First-principles data

Compound; Space group; Case; Method; Remark; Result; experiment
Ba2CaWS6; I4/m; -; CHGNet 0.3.0+D3(BJ) (machine-learned potential); -; mean atomic volume 24.3 Å³ per atom; -
Pt-Cu-Al compound PtCu2Al; R-3m; -; r2SCAN meta-GGA; -; DOS within ~0.2 eV of EF 0.274 states/eV per atom; -
W2Mo5; C2/m; -1.5% uniaxial strain along [001]; optB88-vdW; -; DOS within ~0.2 eV of EF 0.578 states/eV per atom; -
indium aluminum oxide (InAlO3); R32; +2.25% uniaxial strain along [0001]; optB88-vdW; -; "strain energy 4.064 meV atom⁻¹; uniaxial stress (tension positive) 5.272 GPa"; -
copper chromium telluride (CuCrTe2); P-4m2; -; r2SCAN+rVV10; -; magnetization M 0.75 μB per atom; -
titanium nitride (TiN); -; +2.4% biaxial strain in the (001) plane; revPBE; -; "DOS within ~0.2 eV of EF 0.450 states/eV per atom; average vF 6.707 10⁵ m/s"; -
cubic perovskite BaO3Ti; -; -3.6% uniaxial strain along [110], other dimensions held; DFT (PBEsol); -; "hole effective mass mh* harmonically averaged over directions 0.564 m₀; strain energy 18.64 meV atom⁻¹; uniaxial stress (tension positive) -13.83 GPa"; -
AsBInN; R3m; -; DFT (PBE); -; mean atomic volume 15.3 Å³ per atom; -
zinc-blende HgSe; F-43m; +4.5% biaxial strain in the (001) plane, other dimensions held; MACE-MPA-0 (machine-learned potential); without LO-TO splitting; ω_max(Γ) 82 1/cm; unstrained HgSe (F-43m): highest zone-centre phonon 133 cm⁻¹ (90 K, Raman scattering)
hafnium titanium vanadium oxide (HfTiV2O8); Cm; -; HSE06 hybrid DFT; -; largest atomic spin magnetic moment 0.724 Bohr magnetons; -
tantalum sulfide (TaS2); -; sheet, +3% biaxial strain in its plane; DFT-LDA; -; E_vac − EF 5.31 eV; -
Ba2ZrSnS6; P4/mmm; -; MACE-MPA-0 (machine-learned potential); -; bulk modulus 56 GPa; -